Within r2SCAN+rVV10//rev-vdW-DF2, solid Zr(acac)3(OiPr) (molecular crystal, space group Pna21, 4 formula units per primitive cell) (remark: the same calculation in rev-vdW-DF2 missed its lab check on differences between like compounds) is found to have a ΔE_sub (static, no vibrations) of 160.6 kJ/mol and a ΔH_subl at 298 K (est., static energy less 2RT) of 155.7 kJ/mol.

Within a mean-field microkinetic model on RPBE//rev-vdW-DF2 (worse than guessing on published processes), two-step thermal ALD of Ru on Ru(101̄5), with a ruthenocene dose followed by an O₃ dose (doses: 10 Pa for 2 s then 100 Pa for 10 s, with 5 s purges) (remark: this model missed its lab check; every site acts as a step edge in the model; the precursor already loosens a ligand as it lands; the model has no sink for the precursor's carbon, so any that stays limits growth; saturation is unsure, as dense layers rebuild the surface; etching; that may be false, as this functional puts deposition too far uphill; the outcome rests on a by-product's vapour pressure, which is very unsure; etching may be this functional's error) is found to have a net areal density of Ru atoms added per cycle at 400 °C of -22000 atoms/nm².

The band of the bend of SiH bonded to three Si (the higher in wavenumber of 2 such; one mode per cell) at the reacting site after the step BH3(g) → BH2* + H* (at the two atoms of one dimer (bare Si and bare Si)) on clean (2 × 1) Si(001) surface (simulation cell of 2.4 nm²) was studied in rev-vdW-DF2 (remark: not checked against measurements; the product may have lower forms), where its IR intensity per cell with the field normal to the surface equals 0.0 km/mol.

A H–F defect pair (Hᵢ–F_{O}) in monoclinic hafnium dioxide (charge +1, spin 1/2, on the O site with 3 Hf at a mean 2.08 Å, about C1 symmetry, nucleus: Hf with 7 O at 2.05 to 2.24 Å, 3.34 Å from the atom with the most spin) was studied in PBEsol on HSE06 geometries (remark: this charge is never the stable one), where its net spin within the atom's Voronoi cell equals 0.038 electrons.

Within RPBE//rev-vdW-DF2, the reaction MoCl₄* + B* → MoCl₃* + BCl* on Mo(110) precovered with 23.2 B per nm² (A = 1.12 nm²) (remark: the barrier may be too high, as the path starts above the reactants' lowest state) is found to have a coverage-induced shift of the transition-state energy from its clean-surface value, both relative to the gas phase of 0.66 eV.

Within transition-state theory on optB88-vdW//r2SCAN+rVV10, the reaction O-H* + Ru(dmpd)2 → O-Ru(dmpd)* + Hdmpd (Ru(dmpd)2 = bis(2,4-dimethylpentadienyl)ruthenium) on amorphous WO₃ with 4.1 × 10¹⁴ OH/cm² (model of W native oxide) (1.46 nm² periodic slab, gas held at 10 Pa) (remark: r2SCAN+rVV10 missed its lab check on sticking probabilities; a lower path may exist; one patch of a glass that a learned potential made; the saddle may be that of another motion) is found to have an Arrhenius activation energy of the surface reaction starting from the adsorbed state at 250 °C of 0.24 eV, a log10 k_fwd (k_fwd in s⁻¹, adsorbed reactant) at 250 °C of 10.8, a log10 of the back-reaction rate constant in s⁻¹ at 250 °C of 9.4 and a base-10 logarithm of the reactive sticking coefficient, 250 °C of 0.0.

gaseous CrO2F2 (name: difluorodioxochromium) was studied in B2GP-PLYP-D3(BJ)//ωB97X-D3(BJ) (remark: not checked against measurements; the double hybrid and the other functionals disagree; spin-contaminated), where its adiabatic electron affinity (EA_a) equals 1.84 eV and its anion VDE equals 1.88 eV.

CaCd₂ in P6₃/mmc (relaxed using the r2SCAN functional) was studied in HSE06 + Boltzmann transport with a constant mean free path (remark: the same calculation in r2SCAN missed its lab check), where its normal Hall coefficient at 295 K (low field along a, negative for n-type conduction) equals 13.8 ×10⁻¹⁰ m³/C, its RH (ordinary, B → 0, B ∥ c, T = 295 K, negative if electron-like) equals 3.29 ×10⁻¹⁰ m³/C and its 295 K ordinary Hall coeff. (low field, avg. over directions, − for electrons, + for holes) equals 10.3 ×10⁻¹⁰ m³/C.

An O atom (bonded to 1 In, 1 Ga and 1 Zn; 3.08 Å from the defect) at an O vacancy (charge +2; the missing O was bonded to 2 In and 2 Ga; nearest metals Ga at 2.0 Å, Ga at 2.3 Å, In at 2.5 Å, In at 2.5 Å and Ga at 3.0 Å) in amorphous phase of InGaZnO₄ (3 K/ps quench) was studied in r2SCAN (remark: not checked against measurements; a learned potential made the glass; without the cell's charged background, about 0.2 eV higher per unit of positive charge; with the core hole its sign may differ), where its initial-state chemical shift of the O 1s binding energy from its mean in the defect-free film equals 0.07 eV and its initial-state oxygen 1s core-electron binding energy minus that of the same atom without the defect equals 0.11 eV.

Within r2SCAN, Cl interstitial in an amorphous In-Zn mixed oxide (In:Zn = 1:3 by moles of metal) (charge -1, as a chloride ion, with Cl bonded to Zn at 2.49 Å, In at 2.83 Å) (remark: a learned potential made the glass) is found to have a harmonic frequency of the defect's highest localized mode with the host clamped of 208 cm⁻¹ and a net atomic charge of that Cl from Bader analysis of -0.71 e.

CH₂CCHC on O/Ir(111) at an O precoverage of 3.9 atoms/nm² (A = 1.03 nm²) was studied in rev-vdW-DF2 (remark: this method missed its lab check on clean surfaces), where its formation energy with CH₄(g) and H₂(g) as reference states equals 4.11 eV and its ΔE_ads relative to the clean surface (positive = weaker adsorption) equals 0.55 eV.

Within harmonic transition-state theory on rev-vdW-DF2, the surface reaction C₂H₂* + O* ⟶ CHC* + OH* on the Cu(111) slab (remark: this method missed its lab check on barriers) is found to have a log10 of the forward rate coefficient in s⁻¹ per surface site at 200 °C, for unit coverages of the reactants of 2.8, a log10 of the forward rate coefficient in s⁻¹ per surface site at 300 °C, for unit coverages of the reactants of 4.7, a log10 of the forward rate coefficient in s⁻¹ per surface site at 400 °C, for unit coverages of the reactants of 6.1 and a log10 of the site-normalized backward rate constant in s⁻¹ at unit coverages, 300 °C of 4.4.

Within r2SCAN+rVV10, polar orthorhombic (Pca21) Hf₀.₅Zr₀.₅O₂ with La on 6.25% of the cation sites and compensating vacancies on 1.56% of the O sites (Hf₁₅Zr₁₅La₂O₆₃ SQS supercell, one configuration, matched to the polar phase's (111) plane at +3% biaxial strain, own lowest-energy orientation) is found to have an O effective coordination number of 3.2 and an average bond length of O of 2.150 angstrom.

Within HSE06 on r2SCAN geometries, a Zn atom (neighbours O at 1.90, 1.93, 1.99 and 2.06 Å; nearest metal Ga at 2.71 Å; 4.25 Å from the defect) at an O vacancy (charge +1; the missing O was bonded to 2 Ga and 2 Zn; nearest metals Ga at 1.9 Å, Zn at 2.4 Å, Zn at 2.4 Å, Ga at 2.7 Å and Ga at 3.5 Å) in amorphous 1:3:6 indium-gallium-zinc oxide (remark: a learned potential made the glass; this form is never the stable one in HSE06) is found to have a s contribution to the local spin moment in the PAW sphere of 0.001 electrons, a p-projected spin density integrated over the atomic PAW sphere of 0.001 electrons and an on-site d spin population (PAW sphere) of 0.001 electrons.

Within PBE0-D3(BJ)//ωB97X-D3(BJ), the vapor-phase abstraction reaction of NbF₅ with hydrogen atoms producing NbF₄ and HF (remark: the same calculation in ωB97M-V missed its lab check on activation energies) is found to have an enthalpy barrier at 298 K with respect to the free reactants on the doublet potential energy surface of 50.6 kJ/mol.

An In atom (bonded to 5 O and 1 H; to 6 O without the defect; 2.39 Å from the defect) at an O vacancy holding one H (charge +1; as H on metal; the missing O was bonded to 2 In and 1 Ga; nearest metals Ga at 2.0 Å, In at 2.4 Å, In at 2.7 Å, In at 3.1 Å and In at 3.3 Å) in amorphous 10:1:1 indium-gallium-zinc oxide was studied in HSE06 on r2SCAN geometries (remark: such values missed their lab check, which had only other elements; a learned potential made the glass; the sign means little, as η is near 1), where its ¹¹⁵In quadrupolar coupling constant C_Q equals 260 MHz.

Within r2SCAN, CaCo₂Si₂ in I4/mmm is found to have a lattice parameter a of 3.866 angstrom and a lattice constant c of 9.881 angstrom. In the lab, CaCo2Si2 (I4/mmm) shows a = 3.916, c = 9.918 Å (X-ray diffraction).

an isolated Cs⁰–Lu⁰ atom pair (head-on approach along the lowest potential curve found, at the stated c.m. energy) was studied in scalar-relativistic PBE0 (remark: not checked against measurements), where its closest-approach distance at 1 eV equals 2.591 angstrom, its closest-approach distance at 3 eV equals 2.304 angstrom, its closest-approach distance at 10 eV equals 1.951 angstrom, its closest-approach distance at 30 eV equals 1.623 angstrom, its closest-approach distance at 100 eV equals 1.283 angstrom and its closest-approach distance at 300 eV equals 1.002 angstrom.

gaseous VI (name: vanadium monoiodide) was studied in B2GP-PLYP-D3(BJ)//ωB97X-D3(BJ) (remark: not checked against measurements; a ground state's spin is unsure), where its adiabatic electron affinity (EA_a) equals 1.25 eV.

Within LAK on r2SCAN geometries, an O atom (of a hydroxyl; neighbours In at 2.21 Å (which has 6 O), In at 2.25 Å (6 O), In at 2.41 Å (7 O); H at 0.973 Å; 0.97 Å from the defect) at interstitial H (charge +1; as a hydroxyl; nearest metals In at 2.7 Å, In at 2.8 Å, In at 2.8 Å, Ga at 3.0 Å and In at 3.2 Å) in indium gallium oxide (amorphous, 3 In per 1 Ga) (remark: such values missed their lab check; a learned potential made the glass; includes a lasting rearrangement of the glass) is found to have a nuclear quadrupole coupling constant C_Q of ¹⁷O of -6.43 MHz and a η (EFG) of 0.15.

the reaction Al(CH3CH(CH2)CH3)3F* + TaF4* → Al(CH3CH(CH2)CH3)2F* + Ta(CH3CH(CH2)CH3)F4* on Al-terminated Al3Ta(110) was studied in optB88-vdW//rev-vdW-DF2 (remark: the same calculation in rev-vdW-DF2 missed its lab check; the barrier may be too low, as DFT didn't follow the whole path), where its activation barrier with respect to the separately adsorbed reactants equals 1.30 eV.

a freestanding (111)-oriented Hf₀.₅Zr₀.₅O₂ thin film 5 cation layers thick, cut from the ferroelectric orthorhombic Pca2_1 phase (polarized along c, alternating planes of hafnium and zirconium, ion pairs added at 1 per 45 Å², F⁻ on the positive face and H⁺ on the negative face) was studied in r2SCAN+rVV10 (remark: not checked against measurements), where its projection of the mid-slab polar displacement onto its bulk direction, normalized by the bulk magnitude equals 103 %, its magnitude of the in-plane cation–anion polar displacement at the film center equals 0.241 angstrom and its cation off-centring towards the positive face, measured relative to the anions at the film centre equals 0.177 angstrom.

Within r2SCAN with semicore states, an O atom (bonded to 4 In at 2.15 to 2.34 Å) in amorphous In2O3 (defect-free, quenched sample 3) (remark: such values missed their lab check; a learned potential made the glass) is found to have a nuclear quadrupole coupling constant C_Q of ¹⁷O of 1.74 MHz.

polar orthorhombic (Pca21) HfO2 with Al on 12.5% of the cation sites, Ge on 6.25% of the cation sites and compensating vacancies on 3.12% of the O sites (stress-free, one quasi-random Hf26Al4Ge2O62 cell) was studied in r2SCAN+rVV10 (remark: not checked against measurements; the polar phase is strongly distorted; uncertain, as one strain is very soft), where its bulk modulus (Voigt–Reuss–Hill average) equals 159 GPa and its Hill shear modulus, GH equals 53 GPa.

substoichiometric polar Pca2_1 ZrO₂ with uncompensated oxygen vacancies occupying 1.56% of the O sublattice (monodomain (001) epilayer, biaxial strain ε∥ = +2%, Zr₃₂O₆₃ cell, longest lattice axis as 1, direction of P from the fluorite parent as 3) was studied in PBEsol (remark: not checked against measurements), where its piezoelectric tensor component e33 equals -2.35 C/m2, its piezoelectric tensor component e31 equals -2.65 C/m2, its piezoelectric tensor component e32 equals -2.07 C/m2, its piezoelectric tensor component e15 equals -0.52 C/m2 and its piezoelectric tensor component e24 equals 0.62 C/m2.

A native B interstitial (Bᵢ) in c-boron nitride (charge +2, spin 1/2, about C3v symmetry, nucleus: B with 4 N at 1.47 to 1.71 Å and 1 B at 1.72 Å, 1.72 Å from the atom with the most spin, mean of 3 alike) was studied in PBEsol on HSE06 geometries (remark: this charge is never the stable one), where its isotropic ¹¹B hyperfine coupling constant equals -3.47 MHz, its axial part b of the boron-11 hyperfine tensor (where A∥ = a + 2b) equals 3.75 MHz, its nuclear quadrupole coupling constant of ¹¹B equals -2.45 MHz and its net spin within the atom's Voronoi cell equals 0.024 electrons.

Within ωB97X-D3(BJ), gaseous MoCp2Me2⁻ (doublet, anion of: bis(cyclopentadienyl)dimethylmolybdenum) is found to have a distance from the Mo centre to the nearest ligand C atom of 2.184 angstrom, a largest Mo–C separation between centre and ligand of 2.826 angstrom, a C–Mo–C angle of 78 degrees, a smallest C–Mo–Cp bond angle of 110 degrees, a ∠(C–Mo–Cp)_max of 111 degrees and a centroid–Mo–centroid angle of the Cp rings of 126 degrees.

Within PBEsol on HSE06 geometries, a Ge-site vacancy (V_{Ge}) in zinc-blende SiGe in F4̄3m (an ordered alloy, charge -3, spin 1/2, about C2v symmetry, nucleus: Ge with 4 Si at 2.40 to 2.47 Å, 2.47 Å from the atom with the most spin, mean of 4 alike) (remark: a lower, rearranged state exists; the state is in doubt) is found to have a net spin within the atom's Voronoi cell of 0.013 electrons.

An O atom (bonded to 3 In and 1 Zn at 1.94 to 2.25 Å) in amorphous In-Zn oxide (In:Zn = 1:1) (defect-free, quenched sample 4) was studied in r2SCAN (remark: such values missed their lab check; a learned potential made the glass), where its nuclear quadrupole coupling constant C_Q of ¹⁷O equals 1.93 MHz and its η (EFG) equals 0.01.

the aqueous cleavage of the Si-O bond of Si(OH)F2-OSiH3 (a cluster model of SiO2) by HF2⁻ (6 further explicit waters, etchant at 1 mol/L, associative path) was studied in ωB97M-V/SMD//B3LYP-D4 (remark: this method missed its lab check), where its G_rel of the reactant complex (RC) at 25 °C, with the infinitely separated reactants set to zero equals 12.5 kJ/mol, its activation free energy from the separated reactants to the first transition state (Si–F bond formation) at 25 °C equals 24.1 kJ/mol, its ΔG for forming the first intermediate, an adduct, from the separate reactants at 25 °C equals 0.7 kJ/mol, its ΔG(TS2, Si–F formation + H transfer) vs. separated reactants at 25 °C equals 29.2 kJ/mol, its relative Gibbs energy of the adduct INT2 (25 °C, separated reactants as zero) equals -1.9 kJ/mol and its Gibbs free energy change for forming the third intermediate (adduct) from the isolated reactants at 25 °C equals -5.0 kJ/mol.

Within r2SCAN, V_{Ti} migration in titanium mononitride (TiN) in Fm3̄m (self-diffusion) is found to have a ΔV_rel (ground state) of -3.1 Å3 and a saddle-point relaxation volume of 3.3 Å3.

Within ωB97M(2)//PBE0-D3(BJ), the gas-phase reaction SiCl3N(CH3)2 → CH3NCH2 + SiHCl3 (remark: not checked against measurements) is found to have a 298 K enthalpy of reaction of 169.1 kJ/mol.